Computed values

r2SCAN+rVV10 run on As4Se2S3 (space group C2/c, No. 15), -3.6% strain along [100], no Poisson relaxation (remark: doubtful) finished: extinction coefficient κ (λ = 589 nm) = 0.959
DFT-LDA run on moganite (silicon dioxide) finished: theoretical lowest direct band-gap energy E_dir = 5.909 eV; vs measured: SiO2 (P42/mnm): optical gap = 8.75 eV (single crystal, 290 K, optical absorption threshold)
HSE run on magnesium titanium tin oxide (Mg4TiSnO8) (space group P-1, No. 2) finished: theoretical energy band gap = 4.3 eV
rVV10 run on C6H4ClNO (space group P21), +1% biaxial strain in the (100) plane (remark: doubtful) finished: conduction-band effective mass = 2.58 m_0